Simulation summary

[r2SCAN with independent particles and r2SCAN's gap, at 589 nm] tetragonal KN₃ [I4/mcm, no. 140], on the r2SCAN structure: refractive index = 1.85, linear birefringence = 0.529 [measured: size of the birefringence = 0.14 (at 589 nm, approximate value)]
[r2SCAN meta-GGA] euclase (BeAlSiO₄(OH)), on the r2SCAN+rVV10 structure (remark: of the electrons alone, at long wavelengths): refractive index = 1.66, linear birefringence = 0.0198 [measured: refractive index = 1.655 (euclase, single crystal, at 589 nm, single value), size of the birefringence = 0.019 (euclase, single crystal, at 589 nm)]
[r2SCAN+rVV10 with independent particles and r2SCAN+rVV10's gap] BiSbTeSe2 [R3m], on the r2SCAN+rVV10 structure (remark: at long wavelengths): refractive index = 4.85, linear birefringence = 0.396
[GGA-PBE] B3 BeTe (remark: of the electrons alone, at long wavelengths): refractive index = 2.72, linear birefringence = 0.000 [measured: refractive index = 2.65 (at 589 nm)]
[r2SCAN0] GaN (remark: of the electrons alone, at long wavelengths): refractive index = 2.21, linear birefringence = 0.0297 [measured: refractive index = 2.4 (wurtzite, at 555 nm, 300 K)]
[r2SCAN meta-GGA] CaTa4O11 [P6322], on the r2SCAN+rVV10 structure (remark: of the electrons alone, at long wavelengths): refractive index = 2.18, linear birefringence = 0.0600
[DFT-LDA] trirutile-type MgTa₂O₆ (remark: of the electrons alone, at long wavelengths): refractive index = 2.27, linear birefringence = 0.105 [measured: refractive index = 2.18 (along c, direct focusing in a polarizing microscope)]
[HSE06 hybrid DFT] rock-salt CoO [Fm-3m] (remark: of the electrons alone, at long wavelengths): refractive index = 2.22, linear birefringence = 0.000 [measured: refractive index = 2.3 (at 589 nm)]
[r2SCAN meta-GGA] cristobalite-type BPO4 [I-4], on the r2SCAN+D4 structure (remark: of the electrons alone, at long wavelengths): refractive index = 1.60, linear birefringence = 0.00754 [measured: refractive index = 1.597 (high-cristobalite type, at 589 nm, mean index), size of the birefringence = 0.0056 (at 589 nm)]
[PBEsol+U] cubic NiO [Fm3̄m, no. 225] (remark: of the electrons alone, at long wavelengths, on the crystal relaxed again in that): refractive index = 2.31 [measured: refractive index = 2.37 (293 K)]
[r2SCAN with independent particles and r2SCAN's gap, at long wavelengths] perovskite KZnF₃, on the r2SCAN structure: refractive index = 1.52, linear birefringence = 0.000 [measured: refractive index = 1.53 (at 589 nm)]
[r2SCAN with independent particles and r2SCAN's gap, at long wavelengths] celestine (SrSO₄) [Pnma, no. 62], on the r2SCAN structure: refractive index = 1.69, linear birefringence = 0.0216 [measured: refractive index = 1.622 (celestine), size of the birefringence = 0.009 (celestite, single crystal, at 589 nm)]
[GGA-PBE] tetragonal spinel LiZnNbO₄ (remark: of the electrons alone, at long wavelengths): refractive index = 2.13, linear birefringence = 0.0573
[HSE06 hybrid DFT] MgTe2O5 [Pbcn] (remark: of the electrons alone, at long wavelengths): refractive index = 1.97, linear birefringence = 0.107
[r2SCAN0] GaP (remark: of the electrons alone, at long wavelengths): refractive index = 2.90, linear birefringence = 0.000 [measured: refractive index = 3.452 (zinc blende, at 545 nm)]
[r2SCAN+rVV10 with independent particles and r2SCAN+rVV10's gap, at 589 nm] LiI [Fm-3m], on the r2SCAN+rVV10 structure: refractive index = 2.11, linear birefringence = 0.000 [measured: refractive index = 1.96 (298 K, Eu-activated)]